Calculated properties

With GGA-PBEsol, we obtain for Ga₅PAs₄ [I-4m2, No. 119] (+1.6% biaxial strain in the (001) plane) a lowest Γ-point phonon frequency excluding acoustic modes (imaginary reported as negative) of 61.20 cm^-1.
Calculations on LiYTe₂ [P3m1, No. 156] with RPA@r²SCAN (remark: doubtful: it includes the strain energy of another functional's geometry) yield a heat of formation of -1.51 eV atom⁻¹.
Calculations on ZrMo2O8 [Pmn21] (-1% uniaxial strain along [010]) with r2SCAN meta-GGA yield a unit-cell edge length a of 5.929 Å, a unit-cell parameter b of 7.267 Å, a c of 9.216 Å, a density of 3.438 g/cc, a nearest-neighbor distance averaged over all atoms of 1.782 Å and a d_min(Zr–first shell) of 2.053 Å. When ZrMo2O8 (Pmn21) is measured, a = 5.879, b = 7.329, c = 9.13 Å (295 K, powder X-ray diffraction, on the paper's own axes). When unstrained ZrMo2O8 (monoclinic, C2/c) is measured, the density is 4.771 g/cm³ (powder, X-ray density, X-ray diffraction).
Calculations on alpha-Bi₂SeO₅ (+4.5% biaxial strain in the (001) plane) with AK13 yield a theoretical electronic band gap of 3.93 eV.
Calculations on Pb₄SSe₂Te [R3m, No. 160] with HISS yield a theoretical min. direct gap of 1.049 eV.
Calculations on CaZn₂PI₃ [Pm, No. 6] with r2SCAN meta-GGA yield a density of 4.072 g/cc, a nearest-neighbor distance averaged over all atoms of 2.575 Å, a unit-cell edge length a of 7.539 Å, a unit-cell parameter b of 4.189 Å, a c of 7.542 Å and a conventional unit-cell parameter β of 94.11 °.
With r2SCAN meta-GGA, we obtain for Ni₂TaAl₃ [Cmmm, No. 65] a lowest Γ-point phonon frequency excluding acoustic modes (imaginary reported as negative) of 115.1 cm^-1.
With HSE06 hybrid DFT, we obtain for Ca₃ZnO₄ [Pm, No. 6] a heat of formation of -2.54 eV atom⁻¹.
With r2SCAN meta-GGA, we obtain for Ba₃STe₂ [P-3m1, No. 164] a volume of 40.1 Å^3/atom.
With HSE06 hybrid DFT, we obtain for SiGe [P6₃mc, No. 186] (-0.5% biaxial strain in the (10-10) plane) (remark: without LO-TO splitting) a highest phonon wavenumber at q = 0 (without LO–TO splitting) of 425 cm^-1. Measurements on Si0.5Ge0.5 (diamond-type random alloy, Fd-3m) find a highest zone-centre phonon of 490 cm⁻¹ (film, 300 K, Raman scattering).
Calculations on Sr₂CdO₃ [I4/mmm, No. 139] (at 16 GPa) with AM05 yield a theoretical min. direct gap of 2.193 eV.
With PBEsol0, we obtain for Hf₂N₂O [C2/m, No. 12] a lowest Γ-point phonon frequency excluding acoustic modes (imaginary reported as negative) of 101.4 cm^-1.
Calculations on Zr₂CuZn₆ [P6/mmm, No. 191] with SCAN (remark: doubtful: it includes the strain energy of another functional's geometry) yield a heat of formation of -0.20 eV atom⁻¹.
With GGA-PBEsol, we obtain for MgZn₃S₂Te₂ [Pm, No. 6] a heat of formation of -0.64 eV atom⁻¹.
With PET-OMat-S (machine-learned potential), we obtain for Mg₂CuGa₃ [Pmm2, No. 25] a heat of formation of -0.13 eV atom⁻¹.
With r2SCAN meta-GGA, we obtain for Ni₃PtSi₈ [Pm-3m, No. 221] an average DOS within approximately ±0.4 eV of the Fermi level of 0.242 states/eV per atom, a G_VRH of 47.23 GPa, a VRH-averaged elastic modulus E of 129.1 GPa, a Γ-point frequency of the computational cell's topmost phonon branch of 444.0 cm^-1, an energy of mixing ΔE_mix (reference states: NiSi₂ and PtSi₂, both in space group Fm-3m) of 20.89 meV atom⁻¹ and a Poisson's ratio (Voigt–Reuss–Hill average) of 0.367.